Simulation summary

Q: What does rSCAN give for Al4 As4 Ga1 Sb1 [#160]?
A: The theoretical band gap is 0.8 eV.

Q: What does PBE0 give for zinc-blende ZnTe (uniaxially strained by -1.5% along [110])?
A: The theoretical band gap is 2.6 eV.
In the lab, unstrained ZnTe (cubic, F-43m) shows a band gap of 2.26 eV (300 K).

Q: What does PBEsol give for Li1 Na1 S4 Y2 [#2] (C2/m-type ordering) (remark: doubtful: it relaxed to a cell whose proportions differ from the given one's by over 8%)?
A: The theoretical band gap is 2.0 eV.

Q: What does vdW-DF-cx give for Cu1 Li2 P1 [#225]?
A: The theoretical band gap is 0.0 eV.

Task: estimate the PBEsol result for C5 Nb1 Ta2 W2 [#166] ((0001) plane strained biaxially by +3%).
Answer: theoretical band gap 0.0 eV

Q: What does vdW-DF-C09 give for Au1 Br1 [#138]?
A: The theoretical band gap is 1.4 eV.

Q: What does HSE03 give for O6 Pb2 Ti1 Zr1 [#160] (under biaxial strain of +1% in the (0001) plane, other dimensions fixed)?
A: The theoretical band gap is 3.9 eV.

Q: What does r2SCAN give for stishovite (SiO2) [#136]?
A: The theoretical band gap is 6.5 eV.
As measured, it has an optical gap of 8.75 eV (single crystal, 290 K, optical absorption threshold).